Task: estimate the rigid-ion Morse (force field) result for BaSrTi₂O₆ (space group Amm2, orthorhombic) (uniaxially strained by -0.75% along [001]) (remark: doubtful).
Answer: cell volume per atom 12.4 A^3/atom

Q: What does PBE give for CuSn₄ (space group I4/mmm, tetragonal)?
A: The cell volume per atom is 24.5 A^3/atom.

Task: estimate the MACE-MPA-0 (machine-learned potential) result for GeZrO3 (space group Pm-3m).
Answer: cell volume per atom 14.3 A^3/atom

Q: What does PBEsol give for RuCu₄Al₁₀ (space group R-3m, rhombohedral)?
A: The cell volume per atom is 15.9 A^3/atom.

Task: estimate the GFN1-xTB (tight binding) result for ordered Ge₀.₇₅Sn₀.₂₅ (space group P-4m2, tetragonal) (uniaxially strained by -1.2% along [110]).
Answer: cell volume per atom 26.0 A^3/atom

Task: estimate the PBE result for HfWO₅ (space group Pmn2₁, orthorhombic) (uniaxially strained by -1.2% along [100]).
Answer: cell volume per atom 14.5 A^3/atom

Task: estimate the PBE+U result for GdTiO₃Cl (space group C2/m, monoclinic).
Answer: cell volume per atom 15.7 A^3/atom

Task: estimate the r2SCAN result for pyrochlore Cd₂Os₂O₇ (uniaxially strained by -3% along [111]).
Answer: cell volume per atom 11.9 A^3/atom

Q: What does LDA give for V₂CN (space group P4/mmm, tetragonal) ((110) plane strained biaxially by -0.8%)?
A: The cell volume per atom is 8.4 A^3/atom.

In the lab, GeSe (Pnma) shows a volume of 22.91 Å³/atom (diffraction).
Q: What does r2SCAN+rVV10 give for alpha-GeSe (space group Pnma, orthorhombic)?
A: The cell volume per atom is 23.8 A^3/atom.

When HgS (P3121) is measured, the volume is 23.55 Å³/atom (diffraction).
Q: What does PBEsol give for cinnabar (HgS) (space group P3121)?
A: The cell volume per atom is 22.9 A^3/atom.

Experiment gives InN (P63mc) a volume of 15.39 Å³/atom (diffraction).
Q: What does BLYP give for InN?
A: The cell volume per atom is 17.2 A^3/atom.